Simulation summary

When InN5Sc4(010) surface (Immm) (thickness t = 4.5 Å) is calculated with HSE06, the calculated minimum direct band gap is 2.190 eV. When rutile (titanium dioxide) is calculated with rSCAN, the calculated minimum direct band gap is 2.173 eV. Experiment gives it a smallest direct gap of 3.2 eV (rutile). When Bi2GeSe2Te2(10-11) surface (R-3m) (thickness t = 3.6 Å) is calculated with PBEsol, the calculated minimum direct band gap is 0.322 eV. We ran HSE03 on a 2D slab of hafnium nitride chloride (Pmmn) (layer number N = 1) and found that its calculated minimum direct band gap is 3.059 eV. Experimentally, bulk HfNCl (R-3m) has a smallest direct gap of 4.0 eV (powder, optical spectroscopy). When Cl2N2TiZr (P2/m) is calculated with r²SCAN, the calculated minimum direct band gap is 1.892 eV. When a 2D slab of S4SnZr (P2/m) (layer number N = 1) is calculated with HSE03, the calculated minimum direct band gap is 1.623 eV. When a 2D slab of beta-indium monoselenide (3 layers thick) is calculated with PBE+D3(BJ), the calculated minimum direct band gap is 0.927 eV. When InSe (P63/mmc) is measured, the band gap is 1.34 eV (as the energy of the lowest free exciton, at 17 K, by optical absorption, on a single crystal). When GeHgSe2(100) surface (Pmn21) (thickness t = 9.8 Å) is calculated with HSE06, the calculated minimum direct band gap is 1.088 eV. We ran HSEsol on θ-aluminum oxide(100) surface (C2/m) (thickness t = 5.8 Å) and found that its calculated minimum direct band gap is 5.912 eV. Measurements on bulk Al2O3 (sapphire, R-3c) find a band gap of 8.86 eV (perpendicular orientation). We ran HSE06 on InGaAlAs3 (P3m1) and found that its calculated minimum direct band gap is 0.754 eV. We ran HSE06@PBE on Mg3SSe2(11-20) surface (P3m1) (thickness t = 4.2 Å) and found that its calculated minimum direct band gap is 4.151 eV. When tetragonal silver indium sulfide(110) surface (thickness t = 6.3 Å) is calculated with HSE06@PBE, the calculated minimum direct band gap is 2.463 eV. When bulk AgInS2 (chalcopyrite, I-42d) is measured, the band gap is 1.88 eV (300 K, direct). When germanium phosphide (C2/m) is calculated with r2SCAN+rVV10, the calculated minimum direct band gap is 0.527 eV. In experiments on it, the band gap is 0.9 eV. When the (001) surface of rock-salt AgCl (Fm-3m) (8.2 Å film) is calculated with PBEsol, the calculated minimum direct band gap is 2.504 eV. As measured, bulk AgCl (Fm-3m) has a smallest direct gap of 5.15 eV (single crystal, direct transition at zone centre). When the (010) surface of GeSiO4 (Pc) (7.1 Å film) is calculated with PBE0@PBE, the calculated minimum direct band gap is 5.728 eV. We ran HSE06 on hexagonal delafossite CuO2Sc(11-20) surface (thickness t = 6.5 Å) and found that its calculated minimum direct band gap is 3.465 eV. As measured, bulk CuO2Sc (3-layer polytype, R-3m) has an optical gap of 3.88 eV (powder, UV-vis absorption spectra). We ran HSE06@PBE on Al2GaInN4(100) surface (I-4) (thickness t = 11.5 Å) and found that its calculated minimum direct band gap is 1.450 eV. When a 2D slab of hafnium trisulfide (P21/m) (2 layers thick) is calculated with optB88-vdW, the calculated minimum direct band gap is 1.123 eV. Experiment gives HfS3 (monoclinic ZrSe3-type, P21/m) a smallest direct gap of 2.3 eV (nanostructure, UV-vis-NIR absorption). When CdZnSe2 (R3m) is calculated with PBE+D3(BJ), the calculated minimum direct band gap is 0.748 eV. In experiments on CdZnSe2 (alloy, F-43m), the band gap is 2.1 eV (experimental value quoted from Adachi's 2009 compilation). When ScSe2Tl(11-20) surface (R-3m) (thickness t = 3.9 Å) is calculated with PBEsol, the calculated minimum direct band gap is 1.984 eV. When a (110) film of MgTe (about 12 Å thick, with S for the outermost Te) is calculated with r²SCAN, the calculated minimum direct band gap is 1.164 eV. When a 2D slab of Sb4Se3Te3 (Pmn21) (layer number N = 1) is calculated with HSE06@PBE, the calculated minimum direct band gap is 0.784 eV. We ran PBE on cadmium chloride (R-3m) and found that its calculated minimum direct band gap is 3.671 eV. Experimentally, CdCl2 (R-3m) has a band gap of 6.4 eV (single crystal, near-normal-incidence reflectance). When SnSSe (Pm) is calculated with PBE+D3(BJ), the calculated minimum direct band gap is 0.858 eV.